rock-salt YN
functional: r2SCAN meta-GGA
remark: without LO-TO splitting
maximum zone-center phonon frequency (no LO-TO splitting): 200 cm-1

Ga4PAs2Sb (space group P-42m)
functional: GFN1-xTB (tight binding)
remark: without LO-TO splitting
maximum zone-center phonon frequency (no LO-TO splitting): 281 cm-1

AuGeAs2 (space group C2/m), +1.5% biaxial strain in the (010) plane
functional: PET-OMat-S (machine-learned potential)
remark: without LO-TO splitting
maximum zone-center phonon frequency (no LO-TO splitting): 234 cm-1

Ru3ZnAl4 (space group No. 47)
functional: DFT (PBEsol)
remark: without LO-TO splitting
maximum zone-center phonon frequency (no LO-TO splitting): 386 cm-1

K2AgRhH6 (space group No. 164), using the Rb2AgRhH6 cell parameters
functional: PET-OMAD-S (machine-learned potential)
remark: without LO-TO splitting
maximum zone-center phonon frequency (no LO-TO splitting): 1824 cm-1

V2S5 (space group No. 11)
functional: rVV10
remark: without LO-TO splitting
maximum zone-center phonon frequency (no LO-TO splitting): 532 cm-1

Nb2Pd3 (space group Immm), +3% uniaxial strain along [010]
functional: DFT (PBEsol)
remark: without LO-TO splitting
maximum zone-center phonon frequency (no LO-TO splitting): 204 cm-1

Pb2ScNbO6 (space group P4/mmm)
functional: HSE06 hybrid DFT
remark: without LO-TO splitting
maximum zone-center phonon frequency (no LO-TO splitting): 763 cm-1

MoPt3 (space group I4/mmm)
functional: MACE-MPA-0 (machine-learned potential)
remark: without LO-TO splitting
maximum zone-center phonon frequency (no LO-TO splitting): 149 cm-1

Nb2Pd (space group No. 140)
functional: r2SCAN meta-GGA
remark: without LO-TO splitting
maximum zone-center phonon frequency (no LO-TO splitting): 303 cm-1

Sr2CuO3 (space group No. 71), -1.2% biaxial strain parallel to (001)
functional: r2SCAN meta-GGA
remark: without LO-TO splitting
maximum zone-center phonon frequency (no LO-TO splitting): 560 cm-1

TaRh2B4 (space group No. 71), -0.75% [001] uniaxial strain
functional: DFT (PBEsol)
remark: without LO-TO splitting
maximum zone-center phonon frequency (no LO-TO splitting): 769 cm-1

TiNbSb (space group No. 139)
functional: DFT (PBEsol)
remark: without LO-TO splitting
maximum zone-center phonon frequency (no LO-TO splitting): 263 cm-1

MoPt2 (space group No. 71), -2% [010] uniaxial strain
functional: MEAM (force field)
remark: without LO-TO splitting
maximum zone-center phonon frequency (no LO-TO splitting): 216 cm-1

tetragonal SiS2 (space group I-42d)
functional: r2SCAN meta-GGA
remark: without LO-TO splitting
maximum zone-center phonon frequency (no LO-TO splitting): 546 cm-1
experiment: SiS2 (bulk chain structure of edge-sharing tetrahedra, Ibam): highest zone-centre phonon = 630 cm⁻¹ (Raman)

In4SbAsBi2 (space group No. 82)
functional: DFT (PBEsol)
remark: without LO-TO splitting
maximum zone-center phonon frequency (no LO-TO splitting): 197 cm-1